DFT results

Within r²SCAN+rVV10, the (10-1) Te₁₇Se₁₂ surface [No. 1] is found to have a surface energy σ of 0.2 J m-2. A neutral O vacancy in Cd₂Ir₂O₇ [No. 227] (O-rich) was studied in DFT-PBEsol, where its E_f equals 1.6 eV. Within DFT-r2SCAN, SmFe₂Al [No. 51] is found to have a compression modulus of 86 GPa. the (110) LiNiRuSi surface [No. 216] was studied in DFT-r2SCAN (remark: on (110), O next to Li and Ni, H to Ru), where its r2SCAN dissociative adsorption energy of H₂O (adjacent fragments) equals -1.50 eV. Within r²SCANh, Mg₂Sn₂(SO₄)₅(SeO₄) [No. 1] is found to have a magnetization M of 0.0 Bohr magnetons per atom. SrIn [No. 43] was studied in DFT-r2SCAN, where its magnetization M equals 0.0 Bohr magnetons per atom. AgInSeS [No. 24] was studied in r²SCAN+rVV10, where its crystallographic density Dx equals 5.38 g cm⁻³, its decomposition energy (negative if stable) equals 14 meV atom⁻¹ and its E_coh per atom equals 3.41 eV/atom. the (221) B2 IrAl surface was studied in DFT-r2SCAN, where its work function φ equals 4.8 eV. the (1110) CuAu II surface was studied in RPBE, where its DFT-RPBE CO adsorption energy equals -0.45 eV, its DFT-RPBE COOH adsorption energy equals 0.12 eV and its difference in adsorption energies ΔΔE_ads(CO − COOH) at the RPBE level equals -0.57 eV. PS [No. 60] was studied in r²SCAN+D4, where its atomic volume equals 22 Å³/atom. Experiment gives PS (C2/c) a volume of 23.57 Å³/atom (diffraction). Within DFT-r2SCAN, Nb₂VC₂ [No. 166] is found to have an atomic volume of 12 Å³/atom. Cs₈CaMg₃(SeO₄)₈·24H₂O [No. 2] was studied in DFT-HSE06, where its theoretical E_gap with SO coupling equals 6.16 eV. Ca₂BiScO₆ [No. 14] was studied in DFT-r2SCAN, where its ΔEf equals -2.7 eV/atom. the (332) Nb₄NiSi surface [No. 124] (no spin) was studied in DFT-r2SCAN, where its surface energy σ equals 2.6 J m-2. Within an optimally tuned hybrid (PBE-based), Ga₂TeS₂ [No. 109] is found to have a SR exact-exchange weight from optimal tuning of 34.8 % and a spread Ω of the Wannier function used in the optimal tuning of 2.97 Å². Within r²SCAN+rVV10, Nb₃Te₄ [No. 176] is found to have an elongation ratio of the Wulff shape of 1.29, a flatness of the minimum-surface-energy crystal shape of 1, a surface area fraction of the dominant form on the equilibrium crystal shape of 45 %, an area-weighted mean surface energy from the Wulff construction of 0.72 J m-2, a formation energy ΔEf for a 5 nm crystallite of -0.411 eV/atom and a sphericity Ψ of the equilibrium particle shape of 0.94. Within a search for surface states (r²SCAN), AgCuHgSiS₄ [No. 82] is found to have a theoretical intrusion of empty surface bands into the bulk gap of 0.00 eV, a theoretical energy by which filled surface states extend into the bandgap of 0.00 eV and a theoretical total in-gap energy width of surface states of 0.00 eV. Within DFT-r2SCAN, zircon-type yttrium orthoarsenate [No. 141] is found to have a compression modulus of 140 GPa. Experiment gives it a bulk modulus of 142 GPa (zircon, powder, 300 K, high-pressure XRD). Within DFT-r2SCAN, the (110) surface of Sc2SnO5 [Cmcm] is found to have an ionization energy of 6.5 eV. Within r²SCAN, from the Fermi surface, ScWSi [No. 62] is found to have an average Drude plasma frequency of 3.12 eV. Within r²SCANh, RuSi₂ [No. 64] is found to have a theoretical Eg^dir of 1.24 eV, a crystallographic density Dx of 6.31 g cm⁻³ and a decomposition energy (negative if stable) of -49 meV atom⁻¹. the (332) Nb₄GaB surface [No. 124] was studied in DFT-r2SCAN, where its work function φ equals 4.2 eV. the (110) Cd₆SiTe₈ surface [No. 216] was studied in r²SCAN+rVV10, where its surface energy σ equals 0.2 J m-2. Within r²SCAN+rVV10, the (001) Y₄Al₂O surface [No. 139] is found to have a surface energy σ of 0.9 J m-2.